{"formula": "Ca2FeO3Cl", "sg": "P4/nmm", "xc": "r2SCAN+U+rVV10", "E_f [eV/atom]": -2.65}
{"formula": "Cs₂BeSiO₄", "sg": "#216", "xc": "r2SCAN", "E_f [eV/atom]": -2.56}
{"formula": "CsAs₄O₆F", "sg": "#12", "xc": "HSE06+D3", "E_f [eV/atom]": -1.46}
{"formula": "AcNiGaGe₂", "sg": "#107", "xc": "r2SCAN", "E_f [eV/atom]": -0.62}
{"formula": "Ho₂NiCuSb₂", "sg": "#115", "xc": "PBEsol", "E_f [eV/atom]": -0.79}
{"formula": "Ca₂CdAs₂", "sg": "#36", "xc": "r2SCAN", "E_f [eV/atom]": -1.12}
{"formula": "Sr₂ZrO₄", "sg": "#64", "xc": "r2SCAN+rVV10", "E_f [eV/atom]": -3.46}
{"formula": "TlAlS₂", "sg": "#12", "xc": "HSE06", "E_f [eV/atom]": -0.97}
{"formula": "Cs₂Ba₈Pt₃Au₇", "sg": "#38", "xc": "PBE", "E_f [eV/atom]": -0.67}
{"formula": "MnP-type RhSi", "experimental value": "RhSi (P213): formation enthalpy = -122.17 kJ/mol, or -0.63312 eV/atom", "xc": "r2SCAN", "E_f [eV/atom]": -0.85}
{"formula": "Ca3Pt", "sg": "Pnma", "xc": "r2SCAN", "E_f [eV/atom]": -0.64}
{"formula": "Ta₆Bi", "sg": "#129", "xc": "r2SCAN+rVV10", "E_f [eV/atom]": 0.02}
{"formula": "Cu2Ga", "sg": "P-62m", "xc": "r2SCAN", "E_f [eV/atom]": -0.09}
{"formula": "Mg₂Pt", "sg": "#140", "experimental value": "formation enthalpy = -195.6 kJ/mol (powder, 298 K, solution calorimetry in tin)", "xc": "r2SCAN", "E_f [eV/atom]": -0.75}
{"formula": "ScBH", "sg": "R-3m", "xc": "r2SCAN", "E_f [eV/atom]": -0.77}
{"formula": "FeCoP₂", "sg": "#31", "xc": "r2SCAN", "E_f [eV/atom]": -0.48}
{"formula": "CaAs2O6", "sg": "P-31m", "xc": "r2SCAN", "E_f [eV/atom]": -1.94}
{"formula": "AgPb₃Se₄", "sg": "#140", "xc": "r2SCAN+rVV10", "E_f [eV/atom]": -0.47}
{"formula": "AgBiI₄", "sg": "#10", "xc": "r2SCAN+rVV10", "E_f [eV/atom]": -0.41}
{"formula": "YOs₃B₂", "sg": "#191", "xc": "PBE", "E_f [eV/atom]": -0.33}
{"formula": "WB2P4", "sg": "P63mc", "xc": "r2SCAN", "E_f [eV/atom]": -0.42}
{"formula": "alpha-SrAl₂O₄", "experimental value": "formation enthalpy = -554.98 kcal/mol (298 K)", "xc": "r2SCAN", "E_f [eV/atom]": -3.32}
{"formula": "ThRh₃B", "sg": "#221", "xc": "r2SCAN+rVV10", "E_f [eV/atom]": -0.92}
{"formula": "Hf₂PdAg₂", "sg": "#139", "xc": "r2SCAN", "E_f [eV/atom]": -0.20}
{"formula": "ZrCl₂F₂", "sg": "#139", "xc": "r2SCAN+rVV10", "E_f [eV/atom]": -3.02}
{"formula": "K₂PtGe", "sg": "#164", "xc": "r2SCAN", "E_f [eV/atom]": -0.36}
{"formula": "CsLuSe2", "sg": "P63/mmc", "xc": "r2SCAN+rVV10", "E_f [eV/atom]": -1.98}
{"formula": "LiAlS₂", "sg": "#156", "xc": "r2SCAN", "E_f [eV/atom]": -1.37}
{"formula": "BaIr2B2", "sg": "I4/mmm", "xc": "r2SCAN+rVV10", "E_f [eV/atom]": -0.58}
{"formula": "Tl₃PO₄", "sg": "#44", "xc": "r2SCAN", "E_f [eV/atom]": -1.63}
{"formula": "K₂Mg₂Te₃", "sg": "#119", "xc": "r2SCAN+rVV10", "E_f [eV/atom]": -1.11}
{"formula": "SrZrSb", "sg": "#139", "xc": "PBE", "E_f [eV/atom]": -0.70}